Calculated properties

In3PS3 [Cm] by M06-SX → theoretical bandgap energy 1.73 eV
orthorhombic Be₂Cd₂STe₃ [Pmm2], keeping the Be₂Hg₂STe₃ lattice by HSE06 → theoretical bandgap energy 1.91 eV
tetragonal BeCN₂ [I4̄m2], +2% uniaxial strain parallel to [001] by HSE06 → theoretical bandgap energy 4.94 eV
tetragonal Ag₂LiS₄Sb [I4̄], +0.5% uniaxial strain parallel to [110] by SOGGA11 → theoretical bandgap energy 1.29 eV
zinc blende GeSi by r2SCAN → theoretical bandgap energy 0.77 eV; vs measured: Si0.5Ge0.5 (alloy, amorphous): optical gap 1.45 eV (film, hydrogenated a-Si,Ge:H, about 50 at.% Ge, glow discharge, Tauc plot)
Ca2BN2I [R-3m] by PBEsol → theoretical bandgap energy 2.68 eV
rock salt magnesium oxide, +1.5% uniaxial strain parallel to [111] by WC → theoretical bandgap energy 4.48 eV; vs measured: unstrained MgO (Fm-3m): band gap 7.8 eV (direct)
monoclinic La₄S₂SeSi [P2/m] by HSE06 → theoretical bandgap energy 0.00 eV
monoclinic Cu₂Te₃Zr [C2/m], pressurized to 4 GPa by HSE06 (remark: doubtful) → theoretical bandgap energy 0.25 eV
trigonal Pd₉TaV₂ [P3̄m1] by HSE06 → theoretical bandgap energy 0.00 eV
monoclinic Cd₃Hg₃Se₂Te₄ [Cm], +1.2% uniaxial strain parallel to [010] by PBEsol → theoretical bandgap energy 0.00 eV
SnSi5C4Ge2 [P3m1] by HSEsol → theoretical bandgap energy 0.00 eV
tetragonal BIn₂P₃ [I4̄m2] by HSE06 → theoretical bandgap energy 1.07 eV
trigonal Ru₃Ta₄W₂ [P3̄m1] by PBEsol → theoretical bandgap energy 0.00 eV
tetragonal Ag₂ScY₃ [P4/mmm], keeping the LaY₃Ag₂ lattice by WC → theoretical bandgap energy 0.00 eV
trigonal TaV₅ [P3̄m1] by BEEF-vdW → theoretical bandgap energy 0.00 eV
tetragonal FeIr₃ [P4/mmm] by TM → theoretical bandgap energy 0.00 eV
beta-sodium disulfide by HSE06 → theoretical bandgap energy 2.37 eV
tetragonal AuGaS₄Sn [I4̄], keeping the AgGaSnS₄ lattice by vdW-DF-cx → theoretical bandgap energy 0.78 eV
rhombohedral Au₆Nb₂Ta [R3̄m], pressurized to 6 GPa by PBEsol → theoretical bandgap energy 0.00 eV
orthorhombic BiO₄S₄Sb₃ [Amm2] by HSE06 (remark: doubtful) → theoretical bandgap energy 0.40 eV
orthorhombic La₂NiZn [Amm2] by HSE06 → theoretical bandgap energy 0.00 eV
rhombohedral BaNa₄P₂ [R3̄m], keeping the Na₄BaAs₂ lattice by GW (G0W0 from HSE06) → theoretical bandgap energy 1.47 eV
Cu2Ga2Se3S [C2], at 1 GPa by HSE06 → theoretical bandgap energy 1.61 eV; vs measured: CuGaS0.5Se1.5 (alloy, I-42d) at ambient pressure: band gap 1.87 eV (experimental value quoted from Samanta)